{"compound": "InTi8Si15O47F", "space_group": "P1", "method": "r2SCANh", "calculated band gap E_g [eV]": 4.4}
{"compound": "BaZnSbF", "space_group": "P4/nmm", "method": "HSE06", "calculated band gap E_g [eV]": 0.1}
{"compound": "Pb2WO5", "space_group": "C2/m", "method": "r²SCAN", "calculated band gap E_g [eV]": 3.4, "observed": "band gap 3.9 eV (powder, UV/Vis reflectance absorption edge)"}
{"compound": "Ag3TaF8", "space_group": "P1", "method": "r2SCAN+rVV10", "calculated band gap E_g [eV]": 2.4}
{"compound": "ordered CuIn0.5Al0.5Se0.5S1.5", "space_group": "P1", "method": "HSE06 with spin-orbit coupling", "calculated band gap E_g [eV]": 1.9}
{"compound": "Li4Ca4Si2S5", "space_group": "R-3m", "method": "HSE06", "calculated band gap E_g [eV]": 0.0}
{"compound": "Zr2FeNiSb2", "space_group": "I-42d", "method": "evGW0", "calculated band gap E_g [eV]": 0.6}
{"compound": "NaSi2As3", "space_group": "P42/nmc", "method": "HSE06", "calculated band gap E_g [eV]": 1.2}
{"compound": "SnSb2O6(OH)2", "space_group": "C2/m", "method": "r2SCAN+rVV10", "calculated band gap E_g [eV]": 1.3}
{"compound": "NaCaP", "space_group": "F-43m", "method": "GW (G0W0 from r2SCAN)", "calculated band gap E_g [eV]": 3.1}
{"compound": "MgMoN2", "space_group": "P-6m2", "method": "HSE06", "calculated band gap E_g [eV]": 1.1}
{"compound": "Ta4Ni2Pt3", "space_group": "Imm2", "method": "r²SCAN", "calculated band gap E_g [eV]": 0.0}